First-principles data

Rb₄PCl (P6̄m2), in the Cs₄PCl lattice by optB86b-vdW → calculated band-gap energy 0.0 eV
Zn4GeSiO8 (P3m1) by DFT-LDA → calculated band-gap energy 1.9 eV
Mg₃Sb₂P₄ (P4̄3m), +2.4% isotropic strain within the (001) plane by DFT (PBE) → calculated band-gap energy 0.0 eV
Bi₂MgSe₄, 2D sheet, in the MgIn₂Se₄ lattice by r2SCAN meta-GGA → calculated band-gap energy 0.6 eV
anti-K2NiF4-type Sr₄P₂O by HSE06@PBE → calculated band-gap energy 2.1 eV
Ni₃Pt (Cmmm) by revTPSS → calculated band-gap energy 0.0 eV
Ta2WReS8 (Pmm2), +1% biaxial strain in the (010) plane by DFT-LDA → calculated band-gap energy 0.0 eV
Al₃GaP₂As₂ (Pm), +2% biaxial (001) strain at constant perpendicular cell length by LDA+SOC → calculated band-gap energy 1.2 eV
AgCuCl₂ (P4̄m2), external pressure of 4 GPa by GW (G0W0@PBE) → calculated band-gap energy 1.2 eV
AsBN₂ (R3m) by rev-vdW-DF2 → calculated band-gap energy 1.3 eV
ordered WS₁.₅Se₀.₅ (P3m1), +2.4% isotropic strain within the (0001) plane by PBE0@PBE → calculated band-gap energy 1.7 eV
Ca3PbF8 (Pm-3m) by DFT (PBE) → calculated band-gap energy 5.1 eV
Sn₃Ti₃N₈ (P6̄) by DFT (PBE) → calculated band-gap energy 1.5 eV
ilmenite-type MnSnO3 (R-3) by PBE+U → calculated band-gap energy 1.0 eV
AlSc₂N₃ (Immm), under +6.75% shear between [001] and [100] by GW (G0W0@PBE) → calculated band-gap energy 1.4 eV
Co5Mo3 (R32), on the lattice of W5Mo3 by DFT-LDA → calculated band-gap energy 0.0 eV
ordered Sn₀.₅Si₀.₅O₂ (P2), uniaxial strain ∥ [010]: -4.5% by PBE0@PBE → calculated band-gap energy 4.7 eV
Zn2Cd2SeTe3 (R3m) by r2SCANh → calculated band-gap energy 1.4 eV
Al₃YLa₂O₉ (Cmmm) by DFT (PBEsol) → calculated band-gap energy 3.2 eV
B1 InN by r2SCAN meta-GGA → calculated band-gap energy 0.5 eV [expt.: InN (phase not stated): band gap = 0.7 eV (approximate, revised value)]
wurtzite GeC by DFT (PBEsol) → calculated band-gap energy 2.3 eV
ordered Zr₀.₇₅Ti₀.₂₅S₂ (Amm2) by HSE06+D3(BJ)-ATM → calculated band-gap energy 1.3 eV
AlGaO₃ (R32), R32 configuration, 75% heteroatomic pairs by DFT-LDA → calculated band-gap energy 4.0 eV [expt.: AlGaO3 (alloy, R-3c): band gap = 6.45 eV (film, XPS energy-loss onset)]
BaReO3 (P63mc), +1% biaxial strain in the (0001) plane by DFT (PBE) → calculated band-gap energy 0.0 eV